Compound & Space group & System & Theory & Remark & Result & experiment \\
\hline
cubic Cu2TiO4 & Fd-3m & in the unit cell of Fe2TiO4 & optB88-vdW & doubtful: the run may have ended in a false, metastable or unconverged electronic or spin state & net magnetization 0.00 μ_B/atom & - \\
cubic Cs2InCrCl6 & Fm-3m & - & PET-OMat-S (machine-learned potential) & not the ground state & V/N 31.6 Å3/atom & - \\
FeIn2SnO6 & R-3 & spins alternating (10-11) planes & HISS & doubtful & calculated band-gap energy 1.16 eV & - \\
tetragonal Cd4MnPd5 & P4/mmm & - & DFT (r2SCAN) & not the ground state & V/N 16.5 Å3/atom & - \\
monoclinic Mg3Sn4GeO8 & Pm & pressure: 1.5 GPa & hybrid DFT (HSE06) & - & calculated band-gap energy 1.00 eV & - \\
rhombohedral AlGa4NSb4 & R3m & - & DFT (PBEsol) & - & ΔH_f 0.04 eV per atom & - \\
IrRuO3 & Pm-3m & - & BEEF-vdW & doubtful & net magnetization 0.34 μ_B/atom & - \\
hexagonal YPdCd & P-62m & - & PET-MAD-S 1.6 (machine-learned potential) & - & ΔH_f -0.75 eV per atom & - \\
monoclinic In5Te6 & C2/m & - & DFT (PBEsol) & - & Debye temperature from elastic wave velocities 190.3 K & - \\
Cu2CrGeSe4 & I-42m & +3% biaxial strain in the (001) plane, other dimensions held & DFT (PBEsol) & - & avg. NN distance r_NN 2.450 angstrom; minimum distance from Se to its nearest neighbors 2.434 angstrom; longest Se bond length in the first coordination shell 2.522 angstrom & - \\
orthorhombic Ta5VIrSb & Pmm2 & - & SevenNet-l3i5 (machine-learned potential) & - & arithmetic mean of the Voigt and Reuss shear moduli 47.18 GPa; Young's modulus E in the Hill approximation 130.8 GPa; polycrystalline Poisson's ratio ν (Hill average) 0.387; polycrystalline P-wave velocity 4.121 km s⁻¹; transverse sound velocity v_t of the polycrystalline aggregate 1.772 km s⁻¹; Debye temperature from elastic wave velocities 229.4 K & - \\
Mg6TiO8 & Fm-3m & +2% uniaxial strain along [001] & DFT (r2SCAN) & - & hole effective mass (harmonic mean over directions) 1.909 m0; strain energy 2.483 meV atom⁻¹; uniaxial stress (+ tensile, − compressive) 3.883 GPa & - \\
monoclinic Ga3AlN2As2 & Pm & (001)-plane biaxial strain: +2% & DFT (r2SCAN) & - & unit-cell parameter a 5.044 angstrom; cell parameter along the b axis 3.665 angstrom; unit-cell parameter c 7.238 angstrom; calculated density 5.138 g/cm3; avg. NN distance r_NN 2.060 angstrom; minimum distance from As to its nearest neighbors 2.388 angstrom & - \\
rhombohedral MgIn2HfO6 & R-3 & - & optB88-vdW & - & effective mass of electrons 0.34 m0 & - \\
C7H7IN2O & P-1 & - & r2SCAN+D3(BJ) & - & arithmetic mean of the Voigt and Reuss shear moduli 4.33 GPa; Young's modulus E in the Hill approximation 11.49 GPa; polycrystalline Poisson's ratio ν (Hill average) 0.328 & - \\
VHfTaS6 & R3 & - & GAM & - & net magnetization 0.22 μ_B/atom & - \\
MgRhCo2C & P4/mmm & +1.5% biaxial strain in the (001) plane & DFT (PBEsol) & - & net magnetization 0.20 μ_B/atom & - \\
monoclinic HgMg4SeTe4 & Cm & pressure: 4.5 GPa & B1WC & - & calculated band-gap energy 2.37 eV & - \\
Ag2CdSnTeS2Se & Cm & +2.4% uniaxial strain along [010] & hybrid DFT (HSE06) & - & calculated band-gap energy 0.82 eV & - \\
tetragonal ScMn2Ge4 & I4/mmm & - & HISS & - & electronic DOS in a window of about ±0.2 eV centered on the Fermi energy 0.370 states/eV per atom; degree of spin polarisation around E_F -28.83 %; largest atomic spin magnetic moment 4.301 Bohr magnetons & - \\
orthorhombic Sc3Se2S & Immm & - & MACE-MPA-0 (machine-learned potential) & - & lowest zone-center optical phonon frequency (negative if imaginary) 81.98 cm⁻¹ & - \\
tetragonal distrontium iridium tetroxide (Sr2IrO4) & P4/mmm & ε_biax = -3% in the (100) plane, all other strains zero & hybrid DFT (HSE06) & - & largest atomic spin magnetic moment 1.736 Bohr magnetons & unstrained Sr2IrO4 (single-layer Ruddlesden-Popper, tetragonal, I41/acd): ordered moment 0.29 μB (for Ir, neutron powder diffraction) \\
tetragonal calcium orthostannate (Ca2SnO4) & I4/mmm & - & hybrid DFT (HSE06) & - & V/N 13.7 Å3/atom & Ca2SnO4 (Pbam): volume 13.02 Å³/atom (diffraction) \\
trigonal HfVSn2S8 & P3m1 & magnetic ordering: ferromagnetic & DFT (LDA) & - & net magnetization 0.08 μ_B/atom & - \\
monoclinic SnGeSSe & Pm & - & rev-vdW-DF2 & - & effective mass of electrons 0.25 m0 & - \\
BaLa2Fe & R-3m & - & DFT (r2SCAN) & without LO-TO splitting & highest optical phonon frequency at Γ 114 cm⁻¹ & - \\
tetragonal K2SrNb2O7 & I4/mmm & - & DFT (PBEsol) & - & Debye temperature from elastic wave velocities 489.9 K & - \\
hexagonal aluminum diboride (AlB2) & P6/mmm & [11-20], [1-100] shear strain component = +2.4% & DFT (LDA) & - & electronic DOS in a window of about ±0.2 eV centered on the Fermi energy 0.121 states/eV per atom; strain energy 3.755 meV atom⁻¹; shear stress τ 6.016 GPa & - \\
tetragonal Sr2CuPd3P4 & P-4m2 & (001)-plane biaxial strain: +3% & DFT (r2SCAN) & - & calculated band-gap energy 0.00 eV & - \\
trigonal Hg2ZnTe3 & P-3m1 & - & DFT (LDA) & - & ΔH_f -0.11 eV per atom & - \\
tetragonal UFe4Si4 & I4/m & (001)-plane biaxial strain: +2.4% & hybrid DFT (HSE06) & not the ground state & net magnetization 0.45 μ_B/atom & - \\
monoclinic Mg5MnS6 & C2/m & - & optB88-vdW+SOC & - & net magnetization 0.42 μ_B/atom & - \\